{"formula": "rhombohedral In5Al3P4Sb4", "sg": "R3m", "case": "(0001)-plane biaxial strain: +1.6%, cell clamped out of plane", "xc": "HSEsol", "calculated band gap [eV]": 0.18}
{"formula": "tetragonal K2Mg2SbBi", "sg": "I-4m2", "xc": "optPBE-vdW", "calculated band gap [eV]": 0.89}
{"formula": "orthorhombic GaAl2N3", "sg": "Amm2", "case": "in the InAl2N3 lattice", "xc": "r2SCAN meta-GGA", "calculated band gap [eV]": 1.83, "experiment": "GaAl2N3 (alloy, P63mc): band gap = 4.87 eV (film, optical transmittance and reflectance)"}
{"formula": "monoclinic Sr2MgGeN", "sg": "P21/m", "xc": "HSE12s", "calculated band gap [eV]": 0.00}
{"formula": "monoclinic CoNi2Ag3Al6", "sg": "Pm", "xc": "r2SCAN meta-GGA", "calculated band gap [eV]": 0.00}
{"formula": "monoclinic Cd2Pb2Sb3P", "sg": "C2", "case": "in the Cd2Ge2Sb3P lattice", "xc": "HISS", "calculated band gap [eV]": 0.00}
{"formula": "Sc4SiGe3", "sg": "Cm", "xc": "r2SCAN+D3(BJ)+SOC", "calculated band gap [eV]": 0.00}
{"formula": "orthorhombic MgZnS2", "sg": "Pmc21", "xc": "HSE06 hybrid DFT", "calculated band gap [eV]": 3.87}